First-principles data

Formula & Space group & System & Method & Remark & Result & experiment \\
\hline
ordered Zr0.2Ti0.8N & Immm, orthorhombic & at 3 GPa & PBEsol & - & longest distance from Ti to its first shell of neighbours 2.173 Å; change in volume -1.010 % & - \\
RuAl (ruthenium aluminide) & P-6m2, hexagonal & on the lattice of CoAl & PBE & - & lowest optical phonon at the zone centre (negative if imaginary) 260.9 cm⁻¹ & - \\
CoNiSi4 & R-3m, rhombohedral & - & PBEsol & - & lattice constant a 3.770 Å; lattice constant c 18.48 Å; density 5.037 g/cm³; mean distance to the nearest neighbour 2.289 Å; shortest distance from Si to its first shell of neighbours 2.274 Å; longest distance from Si to its first shell of neighbours 2.666 Å & - \\
Al5GaN6 & P31m & - & r2SCAN & - & transverse speed of sound in a polycrystal 5.851 km/s; elastic Debye temperature 880.6 K & - \\
ordered Sc0.6Al0.4N & I4/mmm, tetragonal & - & MACE-MPA-0 (machine-learned potential) & - & energy of formation -1.6 eV/atom & - \\
ordered Rb0.4K0.6Cl & C2/m, monoclinic & - & PBEsol & - & energy of formation -2.0 eV/atom & - \\
Co2TiRuSi8 & Pmm2, orthorhombic & - & PBE & - & density of states within about 0.4 eV of the Fermi level 0.306 states/eV per atom & - \\
Cs4BiTaCl12 & R-3m, rhombohedral & - & MACE-MPA-0 (machine-learned potential) & doubtful: it relaxed to a cell whose proportions differ from the given one's by over 8%; without LO-TO splitting & top optical phonon 337 cm-1 & - \\
Ge3Hf3N8 & C2, monoclinic & - & PET-OMat-S (machine-learned potential) & - & shear modulus (Hill average) 40.25 GPa; Young's modulus (Hill average) 108.7 GPa; Poisson's ratio (Hill average) 0.350; longitudinal speed of sound in a polycrystal 4.664 km/s; transverse speed of sound in a polycrystal 2.238 km/s; elastic Debye temperature 320.5 K & - \\
ZnSnO3 (zinc metastannate) & R3c, rhombohedral & -2.4% biaxial strain in the (0001) plane & PBE & - & lattice constant a 5.221 Å; lattice constant c 14.55 Å; density 6.732 g/cm³; mean distance to the nearest neighbour 2.012 Å; shortest distance from O to its first shell of neighbours 2.002 Å; longest distance from O to its first shell of neighbours 2.316 Å & unstrained ZnSnO3 (R3c): a = 5.262, c = 14.003 Å (powder) \\
BaFe2HfO6 & R32 & - & revTPSS & doubtful: it includes the strain energy of another functional's geometry & energy of formation -2.0 eV/atom & - \\
MgSnO2 & P4mm, tetragonal & at 1 GPa & PBE+D3(BJ) & - & change in volume -4.436 % & - \\
cubic tungsten(VI) oxide & - & - & PBE & without LO-TO splitting & top optical phonon 550 cm-1 & - \\
ordered Ba0.5Ca0.5HfO3 & Pm, monoclinic & - & PET-MAD-S 1.6 (machine-learned potential) & - & volume 14 Å³/atom & - \\
AuLiI2 & R3m, rhombohedral & - & PBEsol & - & volume 32 Å³/atom & - \\
NbTaCo6 & P4/mmm & - & LDA & - & calculated band gap 0.0 eV & - \\
CdTe (cadmium telluride) & - & +1.2% uniaxial strain along [001] & Stillinger-Weber (force field) & - & volume 35 Å³/atom & unstrained CdTe (F-43m): volume 34.01 Å³/atom (diffraction) \\
Sn4S3Se & Cmmm & +2.25% biaxial strain in the (001) plane & LDA & - & volume 24 Å³/atom & - \\
B2NSb & C2/m, monoclinic & - & rVV10 & - & density 4.896 g/cm³; mean distance to the nearest neighbour 1.707 Å; lattice constant a 14.46 Å; lattice constant b 2.765 Å; lattice constant c 5.698 Å; β of the conventional cell 110.4 ° & - \\
PdFe3 & R-3m & - & MACE-MPA-0 (machine-learned potential) & - & volume 13 Å³/atom & PdFe3 (Pm-3m): volume 13.91 Å³/atom (diffraction) \\
Pb6C5Ge & P3m1 & - & r2SCAN+rVV10 & doubtful: it includes the strain energy of another functional's geometry & energy of formation 1.3 eV/atom & - \\
Au2Pb & Fd-3m & +2% biaxial strain in the (001) plane, other dimensions held & EAM (force field) & - & energy relative to the unstrained cell 11.09 meV/atom; mean in-plane stress, positive in tension 3.987 GPa & - \\
LiInO2 (lithium indium oxide) & R-3m, rhombohedral & +1.5% uniaxial strain along [0001], other dimensions held & PBE+D3(BJ) & - & energy relative to the unstrained cell 1.083 meV/atom; uniaxial stress, positive in tension 2.069 GPa & - \\
GaAl3As4 & Amm2 & -1.5% uniaxial strain along [100] & r2SCAN+D3(BJ)-ATM & - & lowest optical phonon at the zone centre (negative if imaginary) 67.85 cm⁻¹; mean electronic relative permittivity 8.867; long-wavelength refractive index (mean over directions) 2.978 & Al0.75Ga0.25As (alloy, F-43m): refractive index 3.08 (film, at 1310 nm, m-line grating coupling) \\
ordered Hf0.5Ti0.5C & C2/m, monoclinic & +3.6% biaxial strain in the (100) plane & r2SCAN & - & density of states within about 0.2 eV of the Fermi level 0.137 states/eV per atom; mean in-plane stress, positive in tension 17.54 GPa & - \\
K (potassium metal) & R-3m, rhombohedral & - & PBEsol & - & calculated band gap 0.0 eV & K (Im-3m): band gap 0 eV (a metal, no gap) \\
R8 Si & R-3 & +0.5% uniaxial strain along [0001] & SCC-DFTB (tight binding) & - & calculated smallest direct gap 0.792 eV & unstrained Si (Fd-3m): smallest direct gap 3.4 eV (298 K, at Γ) \\
TaTeF2 & P4/mmm & - & r2SCAN+rVV10 & - & density of states within about 0.2 eV of the Fermi level 0.535 states/eV per atom; mean Fermi velocity 4.837 10⁵ m/s & - \\
VGaP & P-62m, hexagonal & - & MACE-MPA-0 (machine-learned potential) & - & volume 14 Å³/atom & - \\
β-silicon nitride & - & started as P63 & PET-OMAD-S+D3(BJ) (machine-learned potential) & - & volume 10 Å³/atom & volume 10.39 Å³/atom (150 K, diffraction) \\
ordered Cd0.5Zn0.5S & R3m, rhombohedral & - & MACE-MPA-0 (machine-learned potential) & - & energy of formation -0.7 eV/atom & - \\
Na2Ti3VO9 & C2/m & - & r2SCAN & - & largest spin moment on one atom 0.980 μB & - \\